formula; symmetry; case; measured; theory; remark; result
orthorhombic PuPd2Si2; No. 69; v_Si^0, 30-atom cell, from the pure elements; -; PBEsol; -; defect formation energy 2.52 eV
orthorhombic AgCu5(010) surface; No. 38; 7.9 Å film; -; MACE-MPA-0 (machine-learned potential); -; surface energy 1.19 J/m2
tetragonal SrCuAsF; No. 129; -; -; PET-MAD-S 1.6 (machine-learned potential); -; volume 18.2 Å³/atom
monoclinic Sn3O4; No. 14; -; Sn3O4 (P21/c): band gap 2.61 eV (nanostructure, diffuse reflectance); HSE03; -; "theoretical widest gap near the Fermi level 2.379 eV; theoretical gap between filled and empty levels 2.379 eV"
rhombohedral PdAu2Sn3; No. 167; Ag_Pd, 1 in 4; -; WC; doubtful: it includes the strain energy of another functional's geometry; substitution energy 1.04 eV
rhombohedral GaAl2BAs4; No. 160; v_Al^0 (site 1 of 2), 32-atom cell; -; PBEsol; doubtful; net spin moment of the cell 0.945 μB
trigonal InGa2Al3P6; No. 156; Ga_P^0 (next to 4 Ga), 48-atom cell; -; PBEsol; doubtful; "net spin moment of the cell 0.142 μB; largest spin moment on one atom 0.010 μB"
tetragonal Hf2ZrNi; No. 123; Au_Ni, 1 in 8; -; r²SCAN; -; substitution energy -0.10 eV
orthorhombic WRhPt(100) surface; No. 44; 6.8 Å film; -; LDA; -; work function 4.93 eV
tetragonal Ir4RhAl5; No. 123; -; -; PBEsol; -; volume 13.3 Å³/atom
tetragonal CuIn2AsTe2(100) surface; No. 119; 4.4 Å film; -; PBEsol; -; theoretical smallest direct gap 0.406 eV
tetragonal MgTaPd6; No. 123; v_Pd^0 (next to 4 Mg and 8 Pd), 32-atom cell, from the pure elements; -; PBEsol; -; defect formation energy 1.85 eV
tetragonal AlN; No. 136; In_Al, 1 in 32; undoped AlN (2H, P63mc): band gap 6.2 eV (direct); HSE06; -; "theoretical widest gap near the Fermi level 4.925 eV; theoretical gap between filled and empty levels 4.925 eV"
tetragonal AgZnPS4; No. 82; -; -; r²SCAN; doubtful; mean electron mass 2.05 m_e
orthorhombic Sr3Pd2Al9; No. 71; Sn_Al (4-fold site), 11.1% Sn; -; PBEsol; -; density of states within about 0.4 eV of the Fermi level 0.411 states/eV per atom
tetragonal Mn4IrCoSi2; No. 115; Pt_Ir, 1 in 4; -; PBEsol; -; "density of states within about 0.4 eV of the Fermi level 0.667 states/eV per atom; spin polarisation near the Fermi level 73.68 %; net spin moment of the cell 25 μB; largest spin moment on one atom 2.691 μB"